Task: estimate the hybrid DFT (HSE06) result for cubic Ba₂CaWO₆.
Answer: net spin moment 0.00 μB/atom

Task: estimate the r2SCAN+D4 result for HfNI [Cmcm, #63].
Answer: frequency of the lowest-lying optic mode at the zone centre 34 cm-1 and max. Gamma-point phonon frequency (incl. LO/TO splitting) 670 cm-1

Task: estimate the DFT (r2SCAN) result for LiZnPO₄ [Pnma, #62].
Answer: theoretical energy band gap 4.98 eV

Q: What does DFT (r2SCAN) give for InTeI [P2₁/c, #14]?
A: The electron density-of-states effective mass is 1.00 m0, the effective electron mass mn* in the direction of lowest mass is 0.40 m0, the maximum directional electron effective mass is 2.74 m0, the interband spacing to the next-higher band at the electron band edge is 0.09 eV, the hole density-of-states effective mass is 1.72 m0 and the mh* along the lightest direction is 0.72 m0.

Task: estimate the r2SCAN+rVV10 result for Cs₂K₂HgS₂ [P3m1, #156].
Answer: net spin moment 0.00 μB/atom

Q: What does DFT (r2SCAN) give for RhVO4 [I41md] (gap: own, wavelength: 589, thickness: 500)?
A: The theoretical absorption onset relative to the band gap is 0.50 eV, the theoretical EP at the smallest direct gap is 0.00 eV, the variation of the optical absorption onset with polarisation is 0.13 eV, the absorption coefficient at 589 nm is 34.58 per μm, the photovoltaic efficiency limit for an absorber thickness of 500 nm is 6.4 % and the refractive index at a wavelength of 589 nm is 2.80.

Task: estimate the r2SCAN+rVV10 result for CsPbCl2F [Amm2].
Answer: theoretical energy band gap 2.98 eV

Task: estimate the r2SCAN+rVV10 result for Ba3SbBr3 [Pm-3m].
Answer: electron Fröhlich coupling constant α 2.35, large electron polaron binding energy 41.4 meV, Fröhlich hole–LO-phonon coupling constant α 2.08, Fröhlich polaron binding energy for holes 36.6 meV, mode-averaged longitudinal polar-optical phonon energy 17 meV and static dielectric constant used in the polaron calculation 10.2

Task: estimate the DFT (r2SCAN) result for CsGaH₄ [F4̄3m, #216].
Answer: net spin moment 0.00 μB/atom

Q: What does r2SCAN+rVV10 give for NdRu₂Ir₂B₄ [I4₁cd, #110]?
A: The D_calc is 12.00 g/cm3, the E_hull (compound itself excluded from the hull) is 63 meV per atom and the density of states at the Fermi energy is 0.42 per eV per atom.

Q: What does DFT (r2SCAN) give for Nb₃PdAu [I4mm, #107]?
A: The phonon contribution to the resistivity at T = 300 K along the best-conducting axis is 18.57 micro-ohm cm, the ratio of the resistivity along the least conductive direction to that along the most conductive is 1.91, the electrical resistivity due to phonon scattering at 77 K, calculated with Ziman's formula and the r2SCAN functional is 3.53 micro-ohm cm, the phonon-limited (1/ρ)(dρ/dT) at T = 300 K from r2SCAN is 0.36 % per K, the electron transport lifetime τtr at 300 K (Drude model, r2SCAN) is 12.6 fs and the Drude plasma frequency calculated with r2SCAN is 4.19 eV.

In experiments on LiCa2Si3 (Pnnm), the volume is 21.59 Å³/atom (diffraction).
Task: estimate the DFT (r2SCAN) result for LiCa₂Si₃ [Fmmm, #69].
Answer: volume per atom 21.2 Å^3/atom

Q: What does r2SCAN+D3 give for Lu₂IrH₃I₂ [Cm, #8]?
A: The volume per atom is 20.0 Å^3/atom.

Task: estimate the r2SCAN, for one domain at 0 K result for NaBaCoH₆ [F4̄3m, #216].
Answer: abs(d33) 0.0 pC/N

Task: estimate the hybrid DFT (HSE06) result for CsZnTaTe₄ [I4̄, #82].
Answer: theoretical lowest direct bandgap 2.10 eV

Task: estimate the the Wannier-Mott model (on r2SCAN's masses and permittivity) result for Zn₂NCl [I4̄2d, #122].
Answer: exciton Bohr radius (Wannier-Mott model) 13.9 Å and exciton binding energy Eb (Wannier–Mott model) 0.113 eV